- intermetallic FeAl (Pm-3m, #221): DFT-PBEsol elastic modulus C44 152.2 GPa, largest atomic spin magnetic moment 0.734 Bohr magnetons [expt.: ordered moment = 0 μB (for Fe)]
- Cd2SeTe (P-4m2): DFT-PBEsol calculated smallest valence-to-conduction band gap at the same k-point 0.422 eV
- YSeH (P-6m2, #187): revPBE mean atomic volume 16.9 Å^3/atom
- KGeI2Br (P4/mmm, #123): DFT-PBEsol (remark: doubtful: the gap is so narrow that the bands may be crossed or inverted) calculated smallest valence-to-conduction band gap at the same k-point 0.090 eV
- TiO2 (titanium oxide) (P42/nmc, #137), in the unit cell of ZrO2: DFT-PBEsol lowest zone-centre optic mode frequency (negative when imaginary) -142.2 cm⁻¹, mean electronic dielectric constant ε∞ 8.855, n_avg (long-wavelength limit, mean over directions) 2.976, ne − no -0.602 [expt.: unstrained TiO2 (P42/mnm): electronic permittivity = 6.34 (average over crystal directions); unstrained TiO2 (anatase, I41/amd): refractive index = 2.52; unstrained TiO2 (rutile, P42/mnm): size of the birefringence = 0.287 (visible)]
- HgZn2SeTe2 (P3m1, #156), (10-10) plane strained biaxially by +4.5%, remaining dimensions unchanged: DFT-PBEsol strain-induced change in total energy 36.56 meV atom⁻¹, average of the two in-plane principal stresses (tension taken as positive) 4.225 GPa
- CaPb3Se2S2 (P4/mmm): PET-MAD-S 1.6 (machine-learned potential) Voigt–Reuss–Hill shear modulus 28.60 GPa, E_VRH 73.06 GPa, elastic modulus C11 126.2 GPa, elastic modulus C12 19.12 GPa, elastic modulus C13 18.94 GPa, elastic modulus C33 125.3 GPa
- Pb2Ti2P3Cl3 (P-6m2, #187), under 0.5 GPa: DFT-PBE N(E) within ~0.2 eV of EF 0.385 states/eV per atom